First-principles data

Formula  Space group  System  Theory  Computed minimum direct band gap [eV]  experiment
Hg3SeTe2  I-4m2  -  B3LYP  0.244  -
cubic lithium bismuthide  Fm$\bar{3}$m, #225  -  PW91  1.147  -
Zr$_{2}$PbSiO$_{8}$  I$\bar{4}$m2, #119  +2.4% uniaxial strain along [001]  vdW-DF-cx  2.104  -
sodium perrhenate (NaReO$_{4}$)  I4$_{1}$/a, #88  -  WC  3.514  -
ordered Mg$_{0.5}$Cd$_{0.5}$SnO$_{2}$  Pm, #6  -  HSE06@PBE  1.994  -
ordered Si$_{0.125}$Ge$_{0.875}$  Amm2, #38  +2.4% shear strain between [100] and [010]  DFT-r2SCAN  0.268  -
ordered Cd$_{0.5}$Zn$_{0.5}$Se  R3m, #160  -  WC  0.599  Cd0.5Zn0.5Se (alloy, F-43m): band gap = 2.1 eV (experimental value quoted from Adachi's 2009 compilation)
titanium orthosilicate (TiSiO$_{4}$)  P6$_{3}$mc, #186  +1% biaxial strain in the (0001) plane  GW (G0W0 from PBEsol)  7.112  -
ordered Mg$_{0.5}$Zn$_{0.5}$O  R$\bar{3}$m, #166  -2.4% biaxial strain in the (0001) plane  GLLB-SC  5.349  Mg0.5Zn0.5O (alloy, P63mc): band gap = 4.5 eV (film)
ZrSi$_{2}$O$_{6}$  C222, #21  +2.4% biaxial strain in the (001) plane  DFT-PBEsol  5.241  -
ordered Ba$_{0.5}$Sr$_{0.5}$TiO$_{3}$  Pm, #6  +3% uniaxial strain along [100], other dimensions held  DFT-HSE06  4.185  Ba0.5Sr0.5TiO3 (alloy, Pm-3m): smallest direct gap = 3.96 eV (film, optical transmittance)
NaLiTa2O4  P-3m1  +1.6% biaxial strain in the (0001) plane  DFT-PBEsol  1.278  -